According to DFT (r2SCAN), Bi2O2Se (space group I4/mmm) ((001) plane strained biaxially by +2.25%) has a computed smallest direct gap of 1.550 eV.
At the DFT (LDA) level, B4 ZnO ((0001) plane strained biaxially by +3.6%) shows a computed smallest direct gap of 0.813 eV. Measurements on unstrained ZnO (P63mc) find a band gap of 3.2 eV (300 K).
According to PBE0@PBE, B1 RbF has a computed smallest direct gap of 8.745 eV. As measured, RbF (Fm-3m) has a band gap of 10.3 eV.
At the revTPSS level, PtS (space group P42/mmc) (-2.25% uniaxial strain along [001], other dimensions held) shows a computed smallest direct gap of 0.747 eV. In the lab, unstrained PtS (tetragonal, B17, P42/mmc) shows an optical gap of 0.8 eV (polycrystal).